Calculated properties

w-BN in P63mc, +2.4% uniaxial strain along [1-100]
functional: DFT-LDA
volume: 6 Å^3/atom
expt.: unstrained BN (F-43m): volume 5.91 Å³/atom (diffraction)

TiSiO₄ in Pmma
functional: GGA-PBEsol
volume: 21 Å^3/atom

Ga8P7Sb in Cm, +1.5% uniaxial strain along [010]
functional: GGA-PBE
volume: 22 Å^3/atom

PdPtGeSi in Pm, at 10 GPa
functional: PET-OMat-S (machine-learned potential)
volume: 15 Å^3/atom

fluorite-type Al₂Cu, initially I4/mmm
functional: EAM (force field)
volume: 17 Å^3/atom
expt.: Al2Cu (I4/mcm): volume 14.96 Å³/atom (diffraction)

Hf₂W₂AlC₃ in P-3m1, (0001) plane strained biaxially by +3%
functional: SevenNet-l3i5 (machine-learned potential)
volume: 14 Å^3/atom

tetragonal BiOCl, +3% axial strain in the [110] direction
functional: MACE-MPA-0+D3(BJ) (machine-learned potential)
volume: 19 Å^3/atom
expt.: unstrained BiOCl (P4/nmm): volume 18.59 Å³/atom (diffraction)

tetragonal AgI in P4/nmm, (001) plane strained biaxially by +3%
functional: PBE+D3(BJ)
volume: 30 Å^3/atom
expt.: unstrained AgI (P6mm): volume 34.45 Å³/atom (diffraction)